{"formula": "HfZrCN", "sg": "P3m1", "xc": "DFT (PBEsol)", "density [g/cm³]": 10.17, "mean distance to the nearest neighbour [Å]": 2.285, "lattice constant a [Å]": 3.189, "lattice constant c [Å]": 5.485, "mean distance from the Zr site to its 6 nearest neighbours [Å]": 2.305}
{"formula": "B1 barium monoxide", "case": "at 6 GPa", "xc": "PET-OMAD-S (machine-learned potential)", "remark": "without LO-TO splitting", "highest zone-center phonon [cm⁻¹]": 123, "experimental value": "BaO (Fm-3m) at ambient pressure: highest zone-centre phonon 146 cm⁻¹ (infrared TO mode)"}
{"formula": "alpha-titanium", "sg": "No. 194", "xc": "DFT (PBEsol)", "density of states within about 0.2 eV of the Fermi level [states/eV per atom]": 1.059, "mean Fermi velocity [10⁵ m/s]": 2.601, "Drude plasma energy (mean over directions) [eV]": 3.947, "Drude plasma energy (in the basal plane) [eV]": 3.918, "Drude plasma energy (along c) [eV]": 4.005, "resistivity times mean free path, ρλ (mean over directions) [10⁻¹⁶ Ω m²]": 11.35, "experimental value": "plasma energy 2.52 eV (Drude fit by eye to infrared optical constants)"}
{"formula": "C15 ZrV2", "case": "on the lattice of ZrMo2", "xc": "DFT (PBE)", "density of states within about 0.2 eV of the Fermi level [states/eV per atom]": 2.477}
{"formula": "zinc-blende GaN", "sg": "F-43m", "xc": "DFT (PBE)", "volume [Å³ per atom]": 11.9, "experimental value": "GaN (P63mc): volume 11.52 Å³/atom (diffraction)"}
{"formula": "L12 LuAl3", "xc": "DFT-LDA", "density of states within about 0.2 eV of the Fermi level [states/eV per atom]": 0.301, "mean Fermi velocity [10⁵ m/s]": 8.117, "Drude plasma energy (mean over directions) [eV]": 6.117, "resistivity times mean free path, ρλ (mean over directions) [10⁻¹⁶ Ω m²]": 12.69}
{"formula": "Sr3CaZn2N4", "sg": "No. 38", "xc": "DFT (PBEsol)", "remark": "doubtful", "hole mass (harmonic mean over directions) [m_e]": 0.764}
{"formula": "B2AsBi", "sg": "No. 115", "xc": "DFT (r2SCAN)", "density [g/cm³]": 7.505, "mean distance to the nearest neighbour [Å]": 2.180, "lattice constant a [Å]": 3.613, "lattice constant c [Å]": 5.178, "mean distance from the Bi site to its 4 nearest neighbours [Å]": 2.318}
{"formula": "PtRuAgAl", "sg": "F-43m", "xc": "PET-OMat-S (machine-learned potential)", "lowest optical phonon at the zone centre (negative if imaginary) [cm⁻¹]": 126.2}
{"formula": "Li2IrGa", "sg": "No. 216", "xc": "DFT (PBEsol)", "remark": "without LO-TO splitting", "highest zone-center phonon [cm⁻¹]": 447}
{"formula": "fcc Ir", "sg": "Fm-3m", "xc": "vdW-DF-cx", "density of states within about 0.4 eV of the Fermi level [states/eV per atom]": 0.941}
{"formula": "antifluorite diberyllium carbide", "case": "-1.6% biaxial strain in the (001) plane", "xc": "DFT (PBEsol)", "shear modulus (Hill average) [GPa]": 255.8, "Young's modulus (Hill average) [GPa]": 560.1, "energy relative to the unstrained cell [meV/atom]": 7.469, "mean in-plane stress, positive in tension [GPa]": -10.24, "Poisson's ratio (Hill average)": 0.095, "experimental value": "unstrained Be2C (Fm-3m): Poisson's ratio 0.1 (ceramic, 298 K, hot pressed, 92% dense, 90-96% pure); unstrained Be2C (cubic, Fm-3m): Young's modulus 343 GPa (293 K)"}
{"formula": "fcc platinum", "xc": "WC+SOC", "density of states within about 0.4 eV of the Fermi level [states/eV per atom]": 1.371}
{"formula": "ordered Hg0.5Cd0.5Se", "sg": "No. 160", "xc": "PET-OMAD-S (machine-learned potential)", "elastic constant C44 [GPa]": 12.54, "Poisson's ratio (Hill average)": 0.369, "longitudinal speed of sound in a polycrystal [km/s]": 3.198, "transverse speed of sound in a polycrystal [km/s]": 1.457, "elastic Debye temperature [K]": 160.2}
{"formula": "RuPd3", "sg": "No. 221", "xc": "PW91", "remark": "doubtful: it includes the strain energy of another functional's geometry", "formation energy [eV per atom]": 0.22}
{"formula": "FeSeS", "sg": "No. 18", "case": "2 + 2 superlattice", "xc": "PET-OMat-S (machine-learned potential)", "shear modulus (Hill average) [GPa]": 101.7, "Young's modulus (Hill average) [GPa]": 241.1, "Poisson's ratio (Hill average)": 0.185, "longitudinal speed of sound in a polycrystal [km/s]": 6.575, "transverse speed of sound in a polycrystal [km/s]": 4.085, "elastic Debye temperature [K]": 541.7}
{"formula": "zinc-blende boron monophosphide", "sg": "No. 216", "case": "at 2 GPa", "xc": "DFT (PBE)", "computed smallest direct gap [eV]": 3.442, "experimental value": "BP (F-43m): smallest direct gap 4.25 eV (film, photo- and electroreflectance)"}
{"formula": "ZrTaAl2", "sg": "No. 123", "xc": "PET-OMAD-S (machine-learned potential)", "bulk modulus [GPa]": 129}
{"formula": "ordered AlP0.5Sb0.5", "sg": "No. 115", "case": "-2% uniaxial strain along [100]", "xc": "PBEsol on HSE06 bands + spin-orbit coupling", "remark": "doubtful", "electron mobility at 300 K (mean over directions) [cm²/(V s)]": 726.6, "electron mobility at 300 K (across the stress, on average) [cm²/(V s)]": 804.5, "hole mobility at 300 K (mean over directions) [cm²/(V s)]": 527.0, "hole mobility at 300 K (along the stress) [cm²/(V s)]": 1019, "hole mobility at 300 K (across the stress, on average) [cm²/(V s)]": 280.9}
{"formula": "RuCuAl2", "sg": "No. 123", "xc": "PET-OMAD-S (machine-learned potential)", "formation energy [eV per atom]": -0.53}
{"formula": "antifluorite dilithium selenide", "sg": "No. 225", "case": "+0.5% biaxial strain in the (001) plane", "xc": "LDA+SOC", "hole mass (harmonic mean over directions) [m_e]": 0.537}
{"formula": "AlB2-type zirconium boride", "case": "-1% biaxial strain in the (10-10) plane", "xc": "MACE-MPA-0 (machine-learned potential)", "energy relative to the unstrained cell [meV/atom]": 3.870, "mean in-plane stress, positive in tension [GPa]": -5.984}
{"formula": "rock-salt zirconium mononitride", "sg": "No. 225", "xc": "PET-OMat-S (machine-learned potential)", "volume [Å³ per atom]": 12.1, "experimental value": "volume 11.99 Å³/atom (diffraction)"}
{"formula": "ordered Sc0.5Al0.5N", "sg": "No. 115", "xc": "RPBE", "volume [Å³ per atom]": 12.7}